crystal; symmetry; experiment; functional; result
LuTaO4; P2_1; LuTaO4 (P2/c): volume = 11.92 Å³/atom (diffraction); DFT-r2SCAN; cell volume per atom 11.2 Å^3/atom
CoNi2Be5; P4/mmm; -; DFT-PBE; "crystal density 5.34 g/cm3; formation energy with respect to competing phases 10 meV/atom; cohesive energy per atom 4.50 eV atom⁻¹; total DOS at the Fermi energy 0.35 per eV per atom"
FeMoF6; P4/m; -; r²SCAN+U; "largest atomic magnetic moment 4.06 μ_B; saturation magnetization 0.00 T; energy advantage of parallel spin alignment over the best alternative arrangement -102 meV per magnetic atom"
Lu2Mo3O12; I4_1/a; -; DFT-r2SCAN; magnetic moment 0.00 μB per atom